{"formula": "rutile TiO2", "case": "ε_biax = +0.75% in the (001) plane", "xc": "GFN1-xTB (tight binding)", "energy relative to the unstrained cell [meV/atom]": 0.733, "mean in-plane stress, positive in tension [GPa]": 1.686}
{"formula": "Mo2Se3Te", "sg": "P3m1", "xc": "PBE+D3(BJ)", "volume [Å³/atom]": 20.8}
{"formula": "potassium yttrium copper oxide KYCuO3", "sg": "Imm2, #44", "xc": "DFT (LDA)", "density of states within about 0.2 eV of the Fermi level [states/eV per atom]": 0.159}
{"formula": "gallium aluminum oxide GaAlO3", "sg": "R3c, #161", "xc": "DFT (PBE)", "remark": "doubtful: it includes the strain energy of another functional's geometry", "energy relative to the R32 order with 71% unlike pairs [meV/atom]": -11.28}
{"formula": "HfTaCSi", "sg": "R3m, #160", "xc": "WC", "remark": "doubtful: it includes the strain energy of another functional's geometry", "formation energy [eV/atom]": -0.58}
{"formula": "HfMoCN", "sg": "Pm", "xc": "PET-OMat-S (machine-learned potential)", "lowest optical phonon at the zone centre (negative if imaginary) [cm⁻¹]": 118.6}
{"formula": "ZrMoCN", "sg": "P3m1, #156", "xc": "PET-MAD-S 1.6 (machine-learned potential)", "bulk modulus [GPa]": 244}
{"formula": "WVSe2Te2", "case": "sheet", "xc": "RPBE", "remark": "doubtful", "work function [eV]": 4.41}
{"formula": "ordered Cd0.5Zn0.5Se", "sg": "P3m1, #156", "xc": "BLYP", "lowest optical phonon at the zone centre (negative if imaginary) [cm⁻¹]": 44.47}
{"formula": "Ti3PtAl4 intermetallic", "sg": "Pm, #6", "case": "with the lattice vectors of Ti3PtSi4", "xc": "WC", "theoretical band gap [eV]": 0.00}
{"formula": "ordered W0.5Mo0.5SSe", "sg": "P-6m2, #187", "case": "ε_biax = -3% in the (0001) plane", "experiment": "W0.5Mo0.5SSe (alloy, P63/mmc): optical gap 1.74 eV (nanostructure, UV-Vis absorbance)", "xc": "hybrid DFT (HSE06)", "theoretical band gap [eV]": 1.17}
{"formula": "cerium boride CeB6", "sg": "Pm-3m, #221", "xc": "DFT (PBE)", "remark": "doubtful", "density of states within about 0.2 eV of the Fermi level [states/eV per atom]": 0.767, "spin polarisation near the Fermi level [%]": 66.82}